| compound | symmetry | method | result | experiment |
|---|---|---|---|---|
| ScO2H2Br | Pcca | r²SCAN+rVV10 | net magnetization 0.0 μB/atom | - |
| LiNaS | P-43m | r²SCANh | volume 19 Å3/atom | - |
| Al2RaSe4 | I422 | HSEsol | calculated min. direct gap 4.02 eV; ρ 4.83 g/cm^3; E_compound − E_competing phases 8 meV/atom | - |
| strontium azide | Fddd | the RPA on formation and cohesion (on r²SCAN's orbitals) | random-phase-approximation (RPA) formation energy -0.03 eV per atom; RPA cohesive energy 4.33 eV per atom | formation enthalpy = 7.193 kJ/mol (thermochemical measurement) |
| Gd3NiRh2Sn3 | P-62m | r²SCAN | maximum magnetic moment on an individual atom 7.08 μB; magnetization 1.34 T; absolute spin polarisation at the Fermi level 17 %; magnetic energy difference ΔE = E_other − E_FM (lowest-energy other order) 0.0 meV per magnetic atom | - |
| cubic perovskite rubidium magnesium hydride | - | r²SCAN | formation energy -0.3 eV per atom | - |
| aluminum antimonate | P2/c | r²SCAN | formation energy -2.3 eV per atom | - |
| YTlS2 | R-3m | r²SCAN+rVV10 | ρ 5.76 g/cm^3; E_compound − E_competing phases -38 meV/atom; cohesive energy 4.95 eV per atom | - |
| Pb3Pt2 | P63/mmc | r²SCAN | volume 24 Å3/atom | - |
| IrPd2Sb | F-43m | r²SCAN | net magnetization 0.0 μB/atom | - |
| CrRbCl3 | Cmcm | HSE06 | calculated min. direct gap 3.11 eV; ρ 2.91 g/cm^3 | - |
| Os2SrO7 | Cmcm | r²SCAN | volume 12 Å3/atom | - |
| Co4YB | P6/mmm | r²SCAN | ρ 7.53 g/cm^3; cohesive energy 5.07 eV per atom | - |
| TaCs3Te4 | I-43m | HSE06 | calculated min. direct gap 2.22 eV | - |
| Ir3B2 | P63/mmc | r²SCAN | formation energy -0.2 eV per atom | - |
| AgO | P21/c | PBEsol with ACBN0's U's | ⟨U_p⟩ (ACBN0, most electronegative anion) 3.2 eV | - |